Simulation summary

According to HSEsol, the lithium tin telluride Li4SnTe4 (Aea2, #41) has a volume of 29.2 Å³/atom.
At the r²SCAN level, the indium zirconium nitride InZrN (P4/nmm, #129) shows a volume of 18.5 Å³/atom.
According to r2SCAN+rVV10, GaTiSbO6 (P4_2nm, #102) has a volume of 10.6 Å³/atom.
According to r2SCAN+rVV10, NiCuAuSe (Immm) has a volume of 15.4 Å³/atom.
At the r2SCAN+U level, the strontium manganese gallium oxide SrMnGa2O6 (Pnma, #62) shows a volume of 12.8 Å³/atom.
According to r2SCAN+rVV10, BrF5 (bromine(V) fluoride) (P2_1/c, #14) has a volume of 13.8 Å³/atom.
At the r²SCAN level, the strontium lanthanum oxide Sr2LaO3 (P-3m1, #164) shows a volume of 17.1 Å³/atom.
At the r²SCAN level, intermetallic CrRu2Rh2 (R-3m, #166) shows a volume of 13.6 Å³/atom.
At the r²SCAN level, the cesium barium magnesium iodide Cs3Ba2Mg3I13 (P6_3/m, #176) shows a volume of 48.6 Å³/atom.
According to r2SCAN+rVV10, SiSO4 (P1, #1) has a volume of 12.5 Å³/atom.
According to r2SCAN+rVV10, the aluminum niobium iridium telluride AlNbIrTe5 (P-1, #2) has a volume of 27.1 Å³/atom.
At the r2SCAN+rVV10 level, Sn4SeS3 (R3) shows a volume of 26.2 Å³/atom.
At the r²SCAN level, MnCo3Ni4Ge4 (Pnnm) shows a volume of 11.8 Å³/atom.
At the r²SCAN level, the barium tungsten phosphide Ba3WP4 (Pnma, #62) shows a volume of 29.5 Å³/atom.
According to r2SCAN+U, the zinc iron oxide Zn11Fe2O14 (P2/m, #10) has a volume of 11.6 Å³/atom.
At the r²SCAN level, intermetallic FeIr2 (P-3m1, #164) shows a volume of 13.6 Å³/atom.
According to r²SCAN, wurtzite magnesium monoxide has a volume of 11.8 Å³/atom. Experiment gives MgO (Fm-3m) a volume of 9.35 Å³/atom (300 K, diffraction).
At the r²SCAN level, BaO (baria) (R-3, #148) shows a volume of 29.6 Å³/atom.
According to r²SCAN, MnRuCu3As (Pmc21) has a volume of 13.2 Å³/atom.
According to r²SCAN, ordered W0.5Mo1.5N3 (P6_322, #182) has a volume of 10.7 Å³/atom.
According to r²SCAN, ordered CrAs0.5P0.5 (P2_1/m, #11) (nonmagnetic calculation) has a volume of 13.0 Å³/atom.
At the r2SCAN+U+rVV10 level, the chromium ruthenium fluoride CrRuF8 (P-1, #2) shows a volume of 12.6 Å³/atom.
At the r2SCAN+U level, tetragonal nickel(II) chromite shows a volume of 10.3 Å³/atom. In the lab, NiCr2O4 (I41/amd) shows a volume of 10.22 Å³/atom (200 K, diffraction).
At the r²SCAN level, Ti3V2Fe10Sn2Ge2Sb (I4/mmm, #139) shows a volume of 13.3 Å³/atom.